Simulation summary

KH (space group Fm3̄m, No. 225) was studied in phonons at Γ and the response to a field (r2SCAN), where its static relative permittivity supplied to AMSET equals 7.1 and its effective polar phonon frequency in energy units equals 99 meV.

BiPbO₂I (space group Cmcm, No. 63) was studied in r2SCAN, where its atomic volume equals 23 Å^3/atom.

NiMgGe (301) (space group Pnma, No. 62) (spin-paired calculation) was studied in r2SCAN, where its work function Φ equals 4.1 eV.

Within PBEsol, InHfAu₂ (space group Fm3̄m, No. 225) is found to have a formation enthalpy of -0.4 eV/atom.

Within evGW0, In2Te2Se (space group Cc) is found to have a calculated band-gap energy of 2.0 eV.

Within HSE06, AlScCO (space group P6₃mc, No. 186) is found to have a formation enthalpy of -1.9 eV/atom.

Within r2SCAN+rVV10, Cs₂SiS₃ (space group C2/m, No. 12) is found to have a modulus of rigidity of 8 GPa and an elastic modulus of 22 GPa.

Within PBEsol, Ag₂SiO₃ (011) (space group P2₁2₁2₁, No. 19) is found to have an E_vac − E_VBM of 5.5 eV.

Within Ziman's formula (on r2SCAN's electron-phonon coupling, with PBEsol's spin-orbit correction), NaHf4N5 (space group Immm) is found to have a phonon-limited (1/ρ)(dρ/dT) at T = 300 K of 0.421 % per K.

Within r2SCAN+rVV10, VS3 (space group P21/m) is found to have a phonon MFP at 50% of cumulative κ_L at 300 K from the Boltzmann transport equation with r2SCAN of 27.9 nm and a four-phonon (4ph) share of scattering among the phonons responsible for heat transport at 300 K from the Peierls–Boltzmann equation in r2SCAN of 14.9 %.

Ca4Ru6O19 (space group I23) was studied in r2SCAN, where its max. atomic moment equals 1.34 μ_B, its J_s equals 0.00 T and its energy gain of the FM state over the most stable alternative spin configuration equals -164 meV per magnetic atom.

Within r2SCAN, betaII-FeLi₂SiO₄ (010) is found to have a specific surface energy of 0.5 J m-2.

AlGaSb₂ (space group P4̄m2, No. 115) was studied in r2SCAN+rVV10, where its lowest zone-centre optical mode frequency equals 62 1/cm, its wavenumber of the highest vibrational mode at the Brillouin zone center with TO–LO splitting equals 340 1/cm and its maximum principal static relative permittivity equals 13.6.

Within r2SCAN+rVV10, Zn5TeSe4 (space group I-4m2) is found to have a B_0 of 64 GPa.

BeZn₃S₄ (space group I4̄2m, No. 121) was studied in DD-r2SCANH with spin-orbit coupling, where its difference between the lowest direct and fundamental band gaps (E_dir − E_g) in DD-r2SCANH equals 0.00 eV.

Ga2AlTe3 (space group C2/m) was studied in Boltzmann equation in r2SCAN+rVV10, where its r2SCAN BTE coherent share of κ_lat at 300 K equals 0.87 % and its r2SCAN Boltzmann-equation mean phonon linewidth relative to frequency at 300 K equals 0.87 %.

Within r2SCAN, BiFe₂O (space group I4₁/amd, No. 141) is found to have a net magnetic moment μ of 0.0 μB per atom.

Within r2SCAN, Cd₂OTe (space group I4̄2d, No. 122) is found to have a net magnetic moment μ of 0.0 μB per atom.

Within AMSET (on r2SCAN's bands), beta-Bi₂O₃ is found to have an electron mobility in the photodiode of 51.5 cm2/V·s and a photodiode hole mobility μ_h of 1.5 cm2/V·s.

Cd3BeSe4 (space group P-43m) was studied in PBEsol, with HSE06's band energies, where its relative contribution of acoustic modes to the resistivity of holes, to the nearest 5% equals 5 %, its τ_m (holes) equals 18 fs, its hole mobility along the highest-mobility axis (full matrix elements) equals 26 cm2/V·s, its thermopower magnitude at a hole density of 10¹⁸ cm⁻³ from the same model equals 550 uV/K, its valence-band DOS mass m*_DOS based on HSE06 band energies equals 1.99 mₑ and its product of the hole mobility and the 3/2 power of the relative DOS effective mass equals 73 cm2/V·s.

Within r2SCAN, with independent particles, Co₈Mn (space group I4/mmm, No. 139) is found to have a thin-film extinction coefficient (k) at λ = 365 nm of 3.29 and a refractive index n of the film at 365 nm of 2.16.

Within r2SCAN, at 300 K with vibrations, gamma-Ca2SiO4 (space group Pnma) is found to have an equilibrium volume at 300 K (r2SCAN + phonons) of 13.87 Å^3/atom. Experimentally, Ca2SiO4 (Pnma) has a volume of 13.72 Å³/atom (diffraction).

Within HSE06, AgAcOS (space group P4/nmm, No. 129) is found to have a calculated band-gap energy of 2.2 eV.

Within r2SCAN, Al₅Cu₃Sc₂ (space group Cmc2₁, No. 36) is found to have a lowest principal value of ρ_e-ph at 300 K from the r2SCAN functional of 15.66 μΩ cm.

Within r2SCAN+U, V₂Pt₄O₉ (space group C2/c, No. 15) is found to have a crystal density of 9.22 g/cm3 and an energy relative to the most stable decomposition products of 192 meV per atom.

ScY₂S₃ (space group P3̄m1, No. 164) was studied in r2SCAN+rVV10, where its atomic volume equals 20 Å^3/atom.

Be₂CaSe₃ (221̄) (space group Cc, No. 9) was studied in r2SCAN, where its specific surface energy equals 0.4 J m-2.

KYBeF6 (space group P21/m) was studied in r2SCAN, where its formation enthalpy equals -3.9 eV/atom.

Hf₆C₅N (space group C2/m, No. 12) was studied in r2SCAN, for the best-conducting or the mean polarisation (remark: above a zero of ε1 at 1.03 eV that is too damped to count), where its lowest plasmon excitation energy (polarization-averaged or polarized along the best-conducting direction) equals 16.77 eV.

Within r2SCAN+DMFT at 600 K with a fixed double counting, paramagnetic, from the conductivity under 0.5 eV, Fe₄HoTb (space group F4̄3m, No. 216) is found to have an effective plasma frequency ω_p from the DMFT optical spectral weight below 0.5 eV of 4.31 eV.

Within r2SCAN, Ru₂ZrHf (space group Fm3̄m, No. 225) is found to have a modulus of rigidity of 99 GPa and an elastic modulus of 256 GPa.

TiHgS₂ (space group R3̄m, No. 166) was studied in r2SCAN+rVV10, where its atomic volume equals 22 Å^3/atom.